First-principles data

- C12H11Cl3CoN6 (space group No. 2), under 2 GPa pressure: HSE06+D3(BJ) largest single-site spin moment (m_max) 2.621 Bohr magnetons
- Ge6Si5C3 (space group No. 8), uniaxially strained by +2% along [001]: DFT (PBEsol) computed E_gap 0.0 eV
- Ca3HfMoO7 (space group No. 107): DFT (r2SCAN) volume per atom 13 Å3/atom
- Cd5ZnS3Se3 (space group P3m1), -2.25% biaxial strain in the (10-10) plane, other dimensions held: Stillinger-Weber (force field) E_strain 12.16 meV atom⁻¹, mean biaxial stress (tension positive) -3.551 GPa
- Cr (space group Im-3m), -0.5% biaxial strain in the (001) plane: PBEsol+DMFT computed E_gap 0.0 eV [measured: unstrained Cr (bcc, Im-3m): band gap 0 eV (a metal, no gap)]
- InGaS3 (space group R3m): r²SCAN+D3(BJ) computed E_gap 0.7 eV [measured: InGaS3 (P61): band gap 2.73 eV (imaging spectroscopic ellipsometry)]
- Pd5Cu (space group No. 65), +1.5% (001) biaxial strain, out-of-plane dimension fixed: DFT-LDA density of states N(E) averaged over approximately EF ± 0.2 eV 1.462 states/eV per atom
- ScIn2S4 (space group No. 74): DFT (r2SCAN) length of lattice vector a 7.654 Å, lattice parameter b 7.733 Å, cell parameter along the c axis 11.05 Å, ρ_calc 4.089 g/cc, average nearest-neighbor distance 2.571 Å, shortest center-to-vertex distance in the S coordination polyhedron 2.545 Å
- Pd2ScTe3 (space group No. 164): hybrid DFT (HSE06) density of states N(E) averaged over approximately EF ± 0.4 eV 0.410 states/eV per atom
- TaW2ReS8 (space group No. 8): rev-vdW-DF2 computed E_gap 0.0 eV
- Ti4Ir2Si3Ge (space group Amm2): DFT (r2SCAN) density of states N(E) averaged over approximately EF ± 0.2 eV 0.484 states/eV per atom
- C3H3BrO2 (space group Cmc21), at 1 GPa: HSE06+D3 computed direct gap Eg,dir 4.144 eV, median of the energy distribution of optical transitions 10.48 eV
- ZrSiTe, sheet, +3% uniaxial strain along a shortest lattice vector, other dimensions held: CHGNet 0.3.0 (machine-learned potential) softest optical mode frequency at q = 0 (negative if unstable) -59.23 cm-1
- CoAu2SnIn (space group No. 156), ferromagnetic order: DFT (PBEsol) density of states N(E) averaged over approximately EF ± 0.4 eV 0.673 states/eV per atom, electron spin polarization in an energy window around EF -44.06 %, largest single-site spin moment (m_max) 0.902 Bohr magnetons
- In2AlGaSe6 (space group No. 160), uniaxially strained by +1.5% along [11-20]: PET-MAD-S 1.6+D3(BJ) (machine-learned potential) E_strain 1.344 meV atom⁻¹, uniaxial tensile stress (negative in compression) 1.133 GPa
- KLa2NbO6 (space group No. 146): DFT (r2SCAN) (remark: doubtful) hole eff. mass (directional harmonic avg.) 3.125 m₀
- GeSc2Te4 (space group No. 82): hybrid DFT (HSE06) computed direct gap Eg,dir 1.494 eV, hole eff. mass (directional harmonic avg.) 0.645 m₀
- GaInO3 (space group No. 10): DFT (PBEsol) In-site bond length averaged over the 4 nearest neighbours 2.036 Å
- MoNi3 (space group P63/mmc): DFT-LDA (remark: doubtful: it includes the strain energy of another functional's geometry) relative energy vs. the Pmmn polymorph 63.53 meV atom⁻¹
- Sc4Ag2AuAl (space group No. 166): DFT (r2SCAN) stiffness matrix element C33 172.4 GPa, stiffness matrix element C44 34.23 GPa, Poisson's ratio (Hill) 0.327, polycrystalline longitudinal sound velocity 4.670 km/s, transverse acoustic velocity vT in polycrystalline form 2.369 km/s, θD from elastic constants 292.7 K
- HoPo (space group I4/mmm), +1% biaxial strain in the (001) plane: DFT-LDA net spin moment 0.0 Bohr magnetons per atom
- Cd4Hg2S5Se (space group No. 156): Stillinger-Weber (force field) (remark: without LO-TO splitting) highest optical phonon frequency at Γ 378 cm-1
- Ba2Cu2Cd2O5 (space group No. 12): GAM E_form -1.2 eV/atom
- Mn4FePtPd4 (space group No. 99), fixed Mn4FePtNi4 cell: DFT (PBEsol) density of states N(E) averaged over approximately EF ± 0.2 eV 0.888 states/eV per atom, electron spin polarization in an energy window around EF -5.74 %, stiffness matrix element C11 294.0 GPa, stiffness matrix element C12 353.7 GPa, stiffness matrix element C13 326.8 GPa, stiffness matrix element C33 314.4 GPa